Simulation summary

| compound | space group | method | remark | result | experiment |
|---|---|---|---|---|---|
| Cs2Ni(CO3)2 | C2/m, No. 12 | GGA-PBE | - | ρ 3.41 g/cm^3; formation energy with respect to competing phases -67 meV per atom; cohesion energy 5.23 eV/atom | - |
| Cd3MnSe4 | P-43m, No. 215 | r²SCAN | - | ΔEf -0.80 eV/atom | - |
| Gd2CuBi2 | P63mc, No. 186 | r²SCAN | - | ΔEf -0.74 eV/atom | - |
| OsSbTe | P21/c, No. 14 | r²SCAN | - | ρ 10.76 g/cm^3; cohesion energy 4.45 eV/atom | density = 10.96 g/cm³ (arsenopyrite type, 298 K, X-ray density) |
| CsGeF5 | Fmm2, No. 42 | GGA-PBE | - | computed minimum direct band gap 5.75 eV | - |
| TaTcTe4 | Pmmn, No. 59 | r²SCAN+rVV10 | - | ΔEf -0.37 eV/atom | - |
| ZrMnSb | F-43m | GGA-PBE | - | largest atom-resolved magnetic moment 2.18 Bohr magnetons; volume magnetization μ0M 0.38 T; unsigned degree of spin polarisation at EF 100 %; ferromagnetic stabilization energy relative to the lowest competing magnetic order 93 meV per magnetic atom | - |
| BaRhAsF | P4/nmm, No. 129 | r²SCAN | the magnetic order is undecided | largest atom-resolved magnetic moment 0.32 Bohr magnetons; volume magnetization μ0M 0.05 T; unsigned degree of spin polarisation at EF 27 %; ferromagnetic stabilization energy relative to the lowest competing magnetic order 0.0 meV per magnetic atom | - |
| Bi4Si3O12 | P-43m, No. 215 | GGA-PBE | - | magnetic moment 0.00 μ_B/atom | - |
| BaZn(BO3)F | P-6 | r²SCAN | - | computed VBM–CBM gap 4.25 eV | optical gap = 5.56 eV (UV cut-off) |
| CuV3S6 | R3, No. 146 | r²SCAN | - | magnetic moment 0.40 μ_B/atom | - |
| NiICl | R3m, No. 160 | r²SCAN+rVV10 | - | magnetic moment 0.00 μ_B/atom | - |
| AlRhO2 | R-3m, No. 166 | r²SCAN | - | ΔEf -2.17 eV/atom | - |
| CoPSe | Fdd2, No. 43 | GGA-PBEsol | - | magnetic moment 0.00 μ_B/atom | - |
| LuTeF7 | P4212, No. 90 | r²SCAN+D4 | - | ρ 5.87 g/cm^3; formation energy with respect to competing phases 67 meV per atom | - |
| Ag2CO3 | Cmcm, No. 63 | HSE | - | computed VBM–CBM gap 1.90 eV | Ag2CO3 (monoclinic, P21/m): band gap = 2.5 eV |
| Ba2CuTeO6 | I4/mmm, No. 139 | r²SCAN+rVV10 | - | magnetic moment 0.00 μ_B/atom | - |
| corundum-type Ti2O3 | - | PBEsol+DMFT at 600 K | - | proportion of states on the magnetic ions at the poorer edge of the DMFT band gap, defined as 0 if the gap is absent or set by a broad band 0.0 % | - |
| Lu2Tc2O7 | Fd-3m | r²SCAN | - | largest atom-resolved magnetic moment 1.69 Bohr magnetons; volume magnetization μ0M 0.00 T; ferromagnetic stabilization energy relative to the lowest competing magnetic order -42 meV per magnetic atom | - |
| Lu2S3 | R-3c | GGA-PBE | - | ρ 6.17 g/cm^3; formation energy with respect to competing phases 22 meV per atom; cohesion energy 5.51 eV/atom | density = 6.26 g/cm³ (rhombohedral, 298 K) |
| Mg(BF4)2 | P-3m1, No. 164 | r²SCAN+rVV10 | - | ΔEf -3.28 eV/atom | - |
| KNi3PbS2 | R-3m, No. 166 | r²SCAN+rVV10 | - | volume per atom 20.6 Å^3/atom | - |
| CaPb2TeO6 | P21/c, No. 14 | GGA-PBE | - | computed VBM–CBM gap 2.78 eV | - |
| NiAl2CrO6 | P1, No. 1 | r²SCAN+U | - | ρ 4.79 g/cm^3; formation energy with respect to competing phases 59 meV per atom | - |